DFT results

compound; space group; case; method; remark; result; experimental value
KCaPO4; P21/c, monoclinic; -; GGA-PBEsol; without LO-TO splitting; highest optical phonon frequency at Γ 1102 cm^-1; -
Ta5VPt2; P-4m2, tetragonal; spins ferromagnetic; TM; -; computed band gap 0.00 eV; -
Ru8Ge; I4/mmm; -; optB86b-vdW; -; V/N 13.7 Å³ per atom; -
Sc5P4S; I4/mmm, tetragonal; -; r²SCAN; -; V/N 18.6 Å³ per atom; -
W2Ru5Cu; Amm2, orthorhombic; -; HSE06; -; bulk modulus B0 327 GPa; -
Ga3Se2S; P3m1, trigonal; -; PBEsol+D3(BJ); doubtful; electron effective mass m* 0.14 m₀; -
IrCo4Ni; P3m1, trigonal; -; r²SCAN; -; magnetic moment per atom 1.43 μB per atom; -
Pt3Ni5Ge3Si5; Cm, monoclinic; -; r²SCAN; -; V/N 13.7 Å³ per atom; -
C6H7NO3; P21/m, monoclinic; at 3 GPa; PET-OMAD-S+D3(BJ) (machine-learned potential); -; V/N 7.7 Å³ per atom; C6H7NO3 (P21/m) at ambient pressure: volume 9.54 Å³/atom (200 K, diffraction)
Pd2Cu13; P-1; +3% biaxial strain in the (001) plane; MEAM (force field); -; "E(ε) − E(0) 10.24 meV per atom; mean in-plane normal stress in the tension-positive convention 4.442 GPa"; -
Mo2CrNbN4; P-3m1, trigonal; -; HSE06; -; "electronic density of states near the Fermi level (within about 0.2 eV) 0.275 states/eV per atom; GH 238.6 GPa; Hill-averaged Young's modulus 580.8 GPa; elastic stiffness constant C11 636.1 GPa; elastic stiffness constant C12 210.9 GPa; elastic stiffness constant C13 152.4 GPa"; -
SrMnGa3; Pm-3m, cubic; -; r²SCAN; -; "GH 37.53 GPa; Hill-averaged Young's modulus 92.54 GPa; maximum site-projected spin moment 2.426 μB; ν (Hill average) 0.233; speed of sound (longitudinal, polycrystalline) 4.419 km s⁻¹; transverse elastic wave velocity in the polycrystal 2.607 km s⁻¹"; -
MgHg3SeTe3; P3m1; -; r²SCAN; -; "GH 12.87 GPa; Hill-averaged Young's modulus 34.96 GPa; elastic stiffness constant C11 59.31 GPa; elastic stiffness constant C12 35.48 GPa; elastic stiffness constant C13 27.47 GPa; elastic stiffness constant C33 69.71 GPa"; -
Ba2Zn2PBiO; Cm; -; HSE06; -; electron effective mass m* 0.26 m₀; -
Ba3Ag2Sb4; C2/m, monoclinic; -; PET-MAD-S 1.6 (machine-learned potential); -; bulk modulus B0 39 GPa; -
Mg3HgZn2S6; Cm; -; PET-OMAD-S (machine-learned potential); without LO-TO splitting; highest optical phonon frequency at Γ 359 cm^-1; -